First-principles data

Ni3GeAs5 (space group Pmn21), pH: 7 by a Pourbaix diagram (r2SCAN, with tabulated energies of ions and oxides) → energy above the Pourbaix hull at pH = 7 and E = 0 V 0.06 eV per atom, proportion of atoms other than O and H forming aqueous or gaseous species at 0 V and pH 7 11 %, volume ratio of oxygen-containing solid products to the parent phase at pH 7 and 0 V 0.0
Mg11Bi8 (space group P-3m1), pH: 7 by a Pourbaix diagram (r2SCAN+rVV10, with tabulated energies of ions and oxides) → energy above the Pourbaix hull at pH = 7 and E = 0 V 2.21 eV per atom, proportion of atoms other than O and H forming aqueous or gaseous species at 0 V and pH 7 58 %, volume ratio of oxygen-containing solid products to the parent phase at pH 7 and 0 V 0.0